Calculated properties

β-InSe, aluminum substituting for indium, 1 in 16 by HSE06+D3(BJ) -> calculated max. energy gap near E_F 1.297 eV, calculated gap between the highest occupied and lowest unoccupied levels 1.297 eV; vs experimental value: undoped InSe (P63/mmc): band gap 1.34 eV (12 K, photoluminescence)